First-principles data

- V2GeO6 (space group C2/m, monoclinic), spins alternating (010) planes: r2SCAN meta-GGA mean density of states in a window of roughly ±0.4 eV centred on EF 0.349 states/eV per atom, highest spin moment of any atom 0.998 μ_B, energy relative to the solution obtained from ferromagnetic initial spins 12.52 meV per V atom
- MgLaIrGe2 (space group C2, monoclinic): MACE-MPA-0 (machine-learned potential) vt (polycrystal) 2.376 km/s, Debye temperature from elastic constants 289.0 K
- TiMoTaC3 (space group P3m1, trigonal), at 16 GPa: r2SCAN meta-GGA cell volume per atom 10.1 Å³ per atom
- Ti7Mn2 (space group C2/m, monoclinic), +1.6% biaxial strain in the (001) plane: DFT (PBEsol) mean density of states in a window of roughly ±0.2 eV centred on EF 1.060 states/eV per atom, E_strain 5.812 meV atom⁻¹, average in-plane stress (σxx + σyy)/2 (tensile > 0) 3.950 GPa
- Ti7Mo6 (space group R-3m, rhombohedral), +1.5% biaxial strain in the (0001) plane: r2SCAN meta-GGA out-of-plane strain ε⊥ for the (0001) orientation -1.494 %
- PtV2S2Se4 (space group C2/m, monoclinic): r2SCAN+D3(BJ) theoretical density 6.539 g/cm^3, mean nearest-neighbor separation 2.399 angstrom, cell parameter a 12.13 angstrom, cell length b 3.155 angstrom, c 9.866 angstrom, conventional unit cell angle β 114.4 °
- KAcCl4 (space group Imma, orthorhombic): r2SCAN meta-GGA reciprocal of the direction-averaged inverse hole effective mass 1.605 m₀, energy difference ΔE with respect to the P4/mmm ordered configuration 13.26 meV atom⁻¹
- LaScOTe2 (space group P4/nmm, tetragonal): revTPSS R(589 nm) 37.00 %, n at 589 nm 3.657, optical extinction coefficient at a wavelength of 589 nm 1.236, n at 193 nm 1.793, optical extinction coefficient at a wavelength of 193 nm 1.742
- C4H12Br6O4Ta2 (space group P-1, triclinic), -3% biaxial strain in the (001) plane: HSE06+D3 calculated band gap 3.61 eV
- Zr4Te3Se5 (space group Pm): r2SCAN meta-GGA calculated direct band gap 0.426 eV
- SrAgAs (space group Immm, orthorhombic): HSE06 hybrid DFT calculated band gap 0.23 eV
- ZrCu4Ga (space group F-43m, cubic): HSE06 hybrid DFT mean density of states in a window of roughly ±0.2 eV centred on EF 0.506 states/eV per atom, elastic tensor component C11 125.3 GPa, elastic tensor component C12 131.8 GPa, elastic tensor component C44 58.26 GPa
- Mg2GeSe4 (space group Fd-3m, cubic), +1.5% biaxial strain in the (001) plane, other dimensions held: mBJ calculated band gap 0.00 eV [observed: unstrained Mg2GeSe4 (orthorhombic, Pnma): band gap = 2.02 eV (single crystal)]
- Mg2Ru3O8 (space group C2/m, monoclinic): r2SCAN+D3(BJ)-ATM mean density of states in a window of roughly ±0.4 eV centred on EF 0.315 states/eV per atom, spin polarisation near the Fermi level -67.72 %, highest spin moment of any atom 1.272 μ_B
- NiSi (space group C2/m, monoclinic): r2SCAN meta-GGA bulk elastic modulus 194 GPa [observed: NiSi (Pnma): bulk modulus = 165 GPa (powder, 300 K, synchrotron X-ray diffraction in a diamond anvil cell)]
- MgMnCuPt (space group F-43m, cubic): rMS-RPBEl (remark: not the ground state) mean density of states in a window of roughly ±0.2 eV centred on EF 0.442 states/eV per atom, mean Fermi speed 7.404 10⁵ m/s, spin polarisation near the Fermi level -25.39 %, highest spin moment of any atom 3.980 μ_B
- Mg4Au8Al3Si (space group Pm-3m, cubic): DFT (PBEsol) mean density of states in a window of roughly ±0.4 eV centred on EF 0.297 states/eV per atom
- In2PAs (space group Pm), +1% biaxial strain in the (100) plane: DFT (PBEsol) E_strain 1.631 meV atom⁻¹, average in-plane stress (σxx + σyy)/2 (tensile > 0) 0.923 GPa
- La3AgO6 (space group P2/m, monoclinic): vdW-DF2 (remark: doubtful) electron effective mass m* 1.81 m₀
- Zr2Ta2C3 (space group C2/m, monoclinic): r2SCAN meta-GGA shortest Ta–neighbor distance in the first coordination shell 2.157 angstrom, distance from tantalum to the furthest atom in its first coordination sphere 2.204 angstrom
- Sr2Ni4Mg3Zn3 (space group P6/mmm, hexagonal): HISS mean density of states in a window of roughly ±0.4 eV centred on EF 0.378 states/eV per atom
- Np (space group P4/nmm, tetragonal), +3.6% biaxial strain in the (001) plane, other dimensions held: SevenNet-l3i5 (machine-learned potential) E_strain 60.59 meV atom⁻¹, average in-plane stress (σxx + σyy)/2 (tensile > 0) 12.57 GPa
- FeNiAs (space group P-62m): DFT (PBEsol) (remark: not the ground state) cell parameter a 5.955 angstrom, c 3.492 angstrom, theoretical density 8.800 g/cm^3, mean nearest-neighbor separation 2.313 angstrom
- TiNBr (space group R-3m, rhombohedral): evGW0@r2SCAN calculated direct band gap 2.552 eV